With B3LYP, we obtain for Zn substituting for Ag in AgNi2AsO6 [R3] (1 in 4) (remark: doubtful) a computed widest gap near the Fermi level of 0.565 eV and a computed gap between filled and empty levels of 0.565 eV.

With HSE06 hybrid DFT, we obtain for a (100) slab of Hf5NbIn2 [I4/mmm, #139] (6.5-Å-thick slab) a density of states within about 0.2 eV of the Fermi level of 0.767 states/eV per atom.

With r2SCAN meta-GGA, we obtain for a (100) slab of ordered Cd0.2Hg0.8S0.4Se0.6 [Imm2, #44] (4.3-Å-thick slab) a computed band gap of 1.42 eV.

With DFT-LDA, we obtain for a (010) slab of ordered CaGa1.5Al0.5 [Cm, #8] (4.5-Å-thick slab) (remark: doubtful) a density of states within about 0.2 eV of the Fermi level of 0.888 states/eV per atom.

With DFT (PBEsol), we obtain for Ta10W [C2/m, #12] a volume of 17.4 Å³ per atom.

Calculations on a (110) film of Ti3Sn (≈10 Å thick, Sn → In substitution at the outermost Sn sites) with DFT (PBEsol) yield a density of states within about 0.2 eV of the Fermi level of 1.377 states/eV per atom, a spin polarisation near the Fermi level of 8.55 % and a largest spin moment on one atom of 0.686 μB.

With r2SCAN meta-GGA, we obtain for an I dopant on a Te site (site 5 of 7) in MgCd5HgTe7 [P1, #1] (site fraction 1/14) a computed widest gap near the Fermi level of 1.014 eV and a computed gap between filled and empty levels of 0.000 eV.

With DFT (PBEsol), we obtain for a neutral Mo antisite on the Ta site (site 3 of 4) in Ta4NbMo2C7 [Cm, #8] (42-atom supercell) a density of states within about 0.4 eV of the Fermi level of 0.395 states/eV per atom.

Calculations on a (100) slab of CuIn2AsS2 [I-4m2, #119] (4.1-Å-thick slab) with r2SCAN meta-GGA yield a mean distance to the nearest neighbour of 2.391 Å, a distance between the film's outermost nuclei of 4.201 Å and a shortest distance between two atoms of 2.282 Å.

Calculations on a vanadium dopant on a Cr site (site 2 of 4) in Ta3WCr8 [P3m1, #156] (site fraction 1/24) with r2SCAN meta-GGA yield a lattice constant a of 4.854 Å, a lattice constant c of 7.961 Å, a mean distance from the doped site to its 6 nearest neighbours of 2.465 Å and a change in volume per atom of 0.391 %.

Calculations on a neutral Zn vacancy (site 1 of 4) in Zn6S5Te [R3, #146] (24-atom supercell) with DFT (PBEsol) (remark: doubtful: the moment doesn't fit the electron count, so bands are partly filled on this k-mesh) yield a net spin moment of the cell of 0.971 μB and a largest spin moment on one atom of 0.222 μB.

With r2SCAN+D3(BJ), we obtain for RhZnSb [F-43m, #216] a formation energy of -0.36 eV per atom.

With B1WC, we obtain for ordered Si0.5Ge0.5BiTe3 [P31m, #157] (remark: doubtful: it includes the strain energy of another functional's geometry) an energy of mixing from SiBiTe3 and GeBiTe3 in the P-31m structure of -0.179 meV/atom.

Calculations on a neutral Cr antisite on the Mo site in Mo2CrPtN [P4/mmm, #123] (30-atom supercell, elemental reference states) with DFT (PBEsol) yield a formation energy of 0.10 eV.

With TM, we obtain for a (001) slab of Tl2ZrBr6 [C2/m, #12] (12.2-Å-thick slab) (remark: doubtful: it includes the strain energy of another functional's geometry) a surface energy of 0.08 J/m².

With DFT (PBEsol), we obtain for TaV3Mn2Os2 [I4mm] a formation energy of -0.27 eV per atom.

Calculations on a Si dopant on an Al site (site 4 of 4) in Al7N2As5 [Cm, #8] (site fraction 1/14) with r2SCAN meta-GGA yield a substitution energy of 1.25 eV.

With HSE06 hybrid DFT, we obtain for an Au dopant on an As site (6-fold site) in As2Se3 [C2/m, #12] (site fraction 1/12) a computed widest gap near the Fermi level of 1.175 eV and a computed gap between filled and empty levels of 1.175 eV. In experiments on undoped As2Se3 (amorphous), the optical gap is 1.76 eV (300 K, liquid quenched).

Calculations on CaLaCuGa [F-43m, #216] with r2SCAN meta-GGA yield a lattice constant a of 7.323 Å, a density of 5.282 g/cm³, a mean distance to the nearest neighbour of 3.171 Å and a shortest distance between two atoms of 3.171 Å.

Calculations on the (10-10) surface of NbMnAs [P-62m] (5.6 Å film) with HSE12s (remark: not the ground state) yield a density of states within about 0.2 eV of the Fermi level of 0.333 states/eV per atom, a spin polarisation near the Fermi level of -3.47 % and a largest spin moment on one atom of 4.187 μB.

With HSE06 hybrid DFT, we obtain for a neutral O vacancy (site 1 of 8) in ordered Mg0.5Cd0.25Zn0.25O [Pm, #6] (64-atom supercell) a computed widest gap near the Fermi level of 2.329 eV and a computed gap between filled and empty levels of 2.329 eV.

Calculations on MgGa2GeO6 [C2/c, #15] with DFT (PBEsol) yield a volume of 11.8 Å³ per atom.

With SevenNet-0 (machine-learned potential), we obtain for rhombohedral LaGaO3 [R-3c] a volume of 12.2 Å³ per atom. In the lab, it shows a volume of 11.91 Å³/atom (diffraction).

Calculations on a neutral Au antisite on the Ru site in Sc3Ru2Au [P4/mmm, #123] (24-atom supercell, elemental reference states) with HSE06 hybrid DFT (remark: doubtful: it includes the strain energy of another functional's geometry) yield a formation energy of 0.16 eV.